Simulation summary

[DFT (LDA)] VCdAg2Te4 (I-42m, tetragonal): net spin moment = 0.12 Bohr magnetons per atom
[r2SCAN+rVV10] RbFeSe2 (C2/c), +1.6% biaxial strain in the (010) plane: net spin moment = 0.00 Bohr magnetons per atom
[DFT-HSE06] GdNiAs (P63/mmc): net spin moment = 2.36 Bohr magnetons per atom
[r2SCAN+rVV10] rhombohedral lanthanum iron oxide (R-3c, rhombohedral), +2.4% biaxial strain in the (0001) plane: net spin moment = 0.99 Bohr magnetons per atom [expt.: unstrained LaFeO3 (orthorhombic perovskite, Pnma): saturation moment per atom 0.0088 μB (single crystal, in a saturating field, weak ferromagnetic moment of canted antiferromagnet, bulk)]
[r2SCAN+rVV10] Pt3V (Pm-3m, cubic), -3% uniaxial strain along [001]: net spin moment = 0.34 Bohr magnetons per atom [expt.: unstrained Pt3V (Pm-3m): saturation moment per atom 0.025 μB (4.2 K, high-field magnetization to 150 kOe)]
[DFT-PBEsol] Bi2AgRuO6 (R3, rhombohedral): net spin moment = 0.05 Bohr magnetons per atom
[AM05] WMnO4 (Cmmm): net spin moment = 0.00 Bohr magnetons per atom
[LDA (VWN)] diiron silicide (P-3m1, trigonal), +2.25% shear strain between [0001] and [11-20]: net spin moment = 0.66 Bohr magnetons per atom
[DFT-PBEsol] Zn4Fe2Mn (R-3m, rhombohedral): net spin moment = 0.84 Bohr magnetons per atom
[r2SCAN+rVV10] NiAu (P4/nmm), at 4 GPa: net spin moment = 0.31 Bohr magnetons per atom
[DFT-PBEsol] Co2Mo (Immm, orthorhombic): net spin moment = 0.31 Bohr magnetons per atom
[DFT-PBEsol] trimanganese silicide (Pm-3n, cubic): net spin moment = 0.39 Bohr magnetons per atom
[HISS] V3ScO4Br4 (Fmm2, orthorhombic): net spin moment = 0.50 Bohr magnetons per atom
[DFT-HSE06] manganese aluminium boride MAB phase, +3% biaxial strain in the (001) plane (remark: doubtful: it relaxed to a cell whose proportions differ from the given one's by over 8%): net spin moment = 1.26 Bohr magnetons per atom
[PBEsol+SOC] Ga2Mn2Ge (P-3m1, trigonal): net spin moment = 0.84 Bohr magnetons per atom
[r2SCAN+SOC] GdKTe2 (R-3m, rhombohedral): net spin moment = 1.74 Bohr magnetons per atom